Ti2Au2C [R-3m] by DFT (LDA) => formation energy -0.62 eV atom⁻¹
NaGaBi [C2/m], +3.6% shear strain between [100] and [010] by DFT (r2SCAN) => calculated VBM–CBM gap 0.00 eV
NaCl-type GaN by GFN1-xTB (tight binding) => mean atomic volume 11.0 A^3/atom; vs observed: GaN (P63mc): volume 11.52 Å³/atom (diffraction)
Hf6Ga2C [P4/mmm] by DFT (LDA) (remark: doubtful: it includes the strain energy of another functional's geometry) => formation energy -0.41 eV atom⁻¹
NaSr3Pd [I4mm] by DFT (r2SCAN) => mean atomic volume 43.7 A^3/atom
IrCo4Ag [P3m1] by DFT (r2SCAN) => formation energy 0.17 eV atom⁻¹
Ba2CuO2Cl2 [I4/mmm] by DFT-PBEsol => formation energy -2.16 eV atom⁻¹
SrRu2SiP [I4mm] by DFT (LDA) => formation energy -0.89 eV atom⁻¹
TiMoN [I4_1md], uniaxial [110] strain of +2% by PET-OMat-S (machine-learned potential) => strain energy Es 2.814 meV atom⁻¹, stress along the uniaxial loading direction (positive for tension) 3.673 GPa
CaLaIrZn [Amm2] by DFT (r2SCAN) => formation energy -0.54 eV atom⁻¹
ordered IrSnSe0.5S0.5 [Pc], +1.2% (010) biaxial strain by DFT-PBEsol => me* 2.01 m_e
CH6N4O4 [P2_1/c], under 2 GPa pressure by HSE06+D3 => lattice constant a 3.512 Å, lattice parameter b 13.46 Å, length of lattice vector c 10.53 Å, theoretical density 1.883 g cm⁻³, average distance from each atom to its closest neighbor 1.122 Å, shortest O nearest-neighbour distance 1.247 Å; vs observed: CH6N4O4 (P21/c): a = 3.701, b = 13.875 Å (single crystal, 296 K, single-crystal X-ray diffraction, on the paper's own axes)
HfZrSnSe6 [P312] by rev-vdW-DF2 => mean atomic volume 25.7 A^3/atom
YLuSb [P4/nmm] by WC => density of states within about 0.2 eV of the Fermi energy 0.758 states/eV per atom
ScPtCo2 [P4/mmm], spiral magnetic structure, 90° turn angle by DFT (r2SCAN) (remark: doubtful: it relaxed to a cell whose proportions differ from the given one's by over 8%) => density of states within about 0.4 eV of the Fermi energy 0.518 states/eV per atom, maximum atom-resolved spin moment 1.681 Bohr magnetons, ΔE with respect to the parallel-spin start -9.023 meV per Co atom
TiTaRe3 [Fmm2], -3.6% (001) biaxial strain by DFT (r2SCAN) => longest center-to-vertex distance in the Ta coordination polyhedron 2.772 Å, lattice strain Δd/d0 of the (001) planes 3.309 %
ZrZnInAl [Pmmm] by hybrid DFT (HSE06) => mean atomic volume 18.4 A^3/atom
CaAgSe2 [P4/mmm] by DFT-PBEsol => density of states within about 0.2 eV of the Fermi energy 0.360 states/eV per atom, Fermi velocity averaged over the Fermi surface 6.333 10⁵ m/s
Sc2CrAuC [Cmmm], spiral magnetic structure, 120° turn angle by DFT (r2SCAN) (remark: doubtful) => total energy with respect to the solution started from parallel spins 26.14 meV per Cr atom
In6P3AsSb2 [P3m1], uniaxial [0001] strain of -1% by PET-OMat-S (machine-learned potential) => strain energy Es 0.754 meV atom⁻¹, stress along the uniaxial loading direction (positive for tension) -0.776 GPa
Sc3Rh2Pt [P4/mmm] by PET-OMAD-S (machine-learned potential) => isotropic shear modulus μ (Hill approximation) 39.25 GPa, aggregate Young's modulus Y (VRH) 107.7 GPa, stiffness matrix element C11 174.3 GPa, stiffness matrix element C12 117.8 GPa, stiffness matrix element C13 128.1 GPa, stiffness matrix element C33 159.4 GPa
B5AlP5As [P3m1], -3% uniaxial strain along [11-20] by DFT (r2SCAN) => density of states within about 0.4 eV of the Fermi energy 0.101 states/eV per atom, strain energy Es 11.87 meV atom⁻¹, stress along the uniaxial loading direction (positive for tension) -9.594 GPa
Co6LiZnGa4 [I4/mmm], biaxially strained by +1% in the (100) plane, cell otherwise fixed by SevenNet-l3i5 (machine-learned potential) => strain energy Es 2.386 meV atom⁻¹, mean in-plane stress σ∥ (positive = tensile) 3.150 GPa
CaBi2SnO6 [P-6m2] by DFT (r2SCAN) => me* 0.87 m_e
Pd2Sn3 [P6_3/mmc], biaxially strained by -4.5% in the (10-10) plane, cell otherwise fixed by DFT-PBEsol => density of states within about 0.2 eV of the Fermi energy 0.279 states/eV per atom, strain energy Es 69.95 meV atom⁻¹, mean in-plane stress σ∥ (positive = tensile) -13.09 GPa
Zr2CoGe [P2_1/m], +1% (010) biaxial strain by DFT (r2SCAN) => lattice constant a 5.477 Å, lattice parameter b 3.709 Å, length of lattice vector c 7.560 Å, theoretical density 7.276 g cm⁻³, average distance from each atom to its closest neighbor 2.545 Å, shortest Zr nearest-neighbour distance 2.613 Å
BaRhIrSn2 [I-4m2], +2.4% biaxial strain in the (100) plane by DFT-PBEsol => mean atomic volume 24.0 A^3/atom
Ag3Rh3Ir6Al4 [Cm], under 4 GPa pressure by DFT (r2SCAN) => lattice constant a 10.71 Å, lattice parameter b 7.970 Å, length of lattice vector c 7.198 Å, theoretical density 13.75 g cm⁻³, average distance from each atom to its closest neighbor 2.554 Å, shortest Al nearest-neighbour distance 2.478 Å
Gd2CrO6 [I-42m] by hybrid DFT (HSE06) => maximum atom-resolved spin moment 6.845 Bohr magnetons
HfMo5 [Cmmm] by AM05 => density of states within about 0.2 eV of the Fermi energy 0.463 states/eV per atom
Rb2FeO4 [Cmcm] by PET-OMat-S (machine-learned potential) => lowest Γ-point phonon frequency excluding acoustic modes (imaginary reported as negative) -155.1 cm⁻¹
Sc2SbTe [Pmmn], at the lattice parameters of Sc2SbSe by hybrid DFT (HSE06) => density of states within about 0.2 eV of the Fermi energy 0.354 states/eV per atom